Simulation summary

- Hg3Se2Te in Cc, (010) surface, 13.3 Å film: mBEEF calculated Eg (direct) 0.423 eV
- ZrSi₂O₆ in #15: GGA-PBEsol calculated Eg (direct) 5.105 eV
- KNaTl2O2 in Cm: HSE calculated Eg (direct) 2.480 eV
- Rb₂MgCl₂I₂ in #139: HISS+SOC calculated Eg (direct) 4.812 eV
- ordered Zr₀.₆Ti₀.₄S₂ in #12, ultrathin sheet, thickness of 2 layers: LDA calculated Eg (direct) 0.449 eV
- ScAuSnS2Se in Cmcm, (010) surface, 14.0 Å film: HSE calculated Eg (direct) 2.128 eV
- Ge2Si in Cmc21, (100) surface, 11.8 Å film, hydrogen-capped: TASK calculated Eg (direct) 2.033 eV
- strontium titanate (SrTiO₃) in #148, (101̄1) facet, 8.9 Å slab: PBEsol+U (remark: doubtful) calculated Eg (direct) 4.077 eV; vs lab value: bulk SrTiO3 (cubic perovskite): smallest direct gap 3.75 eV (298 K, Gamma-Gamma)
- ZrTeHI in R3m, sheet, 1 layer: HSE06+D3(BJ) calculated Eg (direct) 2.419 eV, hole conductivity effective mass (directional harmonic mean) 0.612 m_e
- ordered InP₀.₄As₀.₆ in #5: HSE calculated Eg (direct) 0.740 eV, hole conductivity effective mass (directional harmonic mean) 0.113 m_e; vs lab value: InP0.4As0.6 (alloy, F-43m): band gap 0.79 eV (film, 77 K, photoluminescence)
- (100) Al₃PAs₂ surface in #119, 4.0 Å slab: BLYP calculated Eg (direct) 2.306 eV
- (010) NaAlSe₂ surface in #15, 8.8 Å slab: HSE calculated Eg (direct) 3.802 eV
- (100) SnGe₂Se₂Te surface in #36, 8.7 Å slab: vdW-DF2 calculated Eg (direct) 1.020 eV
- (110) Al₂SbBi surface in #122, 17.7 Å slab: vdW-DF2 (remark: doubtful: the result may owe much to the strain of another method's geometry) calculated Eg (direct) 1.026 eV
- InSbSnS in R3m, (11-20) surface, 9.5 Å film: optB86b-vdW calculated Eg (direct) 0.708 eV
- TlInSe, slab cut parallel to the (100) plane, ca. 11 Å thick, in the ordered crystal's own setting, outermost Tl sites occupied by K: HSE calculated Eg (direct) 0.671 eV
- (010) Cd₃Se₂Te surface in #9, 3.8 Å slab: GGA-PBEsol calculated Eg (direct) 1.722 eV
- (010) ZnSnPSb surface in #9, 4.2 Å slab: GGA-PBEsol calculated Eg (direct) 0.970 eV
- YHBrI in P63mc, sheet, 2 layers: HISS calculated Eg (direct) 4.691 eV
- (010) CsLiPbSe₂ surface in #12, 9.0 Å slab: r²SCAN+rVV10 calculated Eg (direct) 2.309 eV
- Ag₂HgSI₂ in #36: sX-LDA calculated Eg (direct) 2.148 eV
- 2H-CuAlO2 in P63/mmc: GGA-PBEsol calculated Eg (direct) 2.493 eV
- (010) Pt₃S₂Se₂Te₂ surface in #8, 3.8 Å slab: r²SCAN calculated Eg (direct) 0.952 eV
- Cu₂SiS₃ in #36: HISS calculated Eg (direct) 3.258 eV; vs lab value: Cu2SiS3 (Cc): band gap 2.56 eV (powder)
- Bi₂Se₂Te in #160, ultrathin sheet, thickness of 2 layers: r²SCAN+rVV10 calculated Eg (direct) 0.693 eV; vs lab value: bulk Bi2Se2Te (alloy, R-3m): band gap 0.25 eV (ARPES at 10-80 K)
- Cu₂CrSe₄ in #121, ultrathin sheet, thickness of 2 layers: HISS calculated Eg (direct) 1.381 eV
- CaS2O6 in R3, sheet, 2 layers: HISS calculated Eg (direct) 8.236 eV
- MgCN2 in I-42d, (110) surface, 6.3 Å film: HISS calculated Eg (direct) 6.290 eV
- Na2Li2CaBi2 in R-3m, (11-20) surface, 7.4 Å film: HSE12 calculated Eg (direct) 1.118 eV
- (112̄0) Ca₃STe₂ surface in #164, 4.3 Å slab: SCAN+rVV10 calculated Eg (direct) 2.803 eV
- Sr₂SbBr in #141: GW (G0W0@r²SCAN) calculated Eg (direct) 2.133 eV
- (101̄0) FrKI₂ surface in #166, 12.0 Å slab: HISS calculated Eg (direct) 3.595 eV